[PBE] β-brass (CuZn) (space group Pm-3m): B0 = 118 GPa [lab value: bulk modulus = 116.1 GPa (298 K, adiabatic, from single-crystal elastic constants, ultrasonic)]
[PBEsol] vanadium carbide (space group Fm3̄m), constrained to the TiC lattice: B0 = 189 GPa
[MACE-MPA-0 (machine-learned potential)] CoFe₄Mn₂Ni (space group R3m): B0 = 140 GPa
[PBE] rock-salt HfC (space group Fm-3m): B0 = 239 GPa [lab value: bulk modulus = 242 GPa (room-temperature experiment of Brown et al. 1966)]
[MACE-MPA-0 (machine-learned potential)] GaZn₂Zr (space group P4/mmm): B0 = 117 GPa
[PBE] antiperovskite InNSc₃ (space group Pm3̄m): B0 = 104 GPa
[r2SCAN] calcium chloride (space group Fm3̄m): B0 = 44 GPa
[MACE-MPA-0 (machine-learned potential)] PdPt₃Se₃Te (space group Pm): B0 = 86 GPa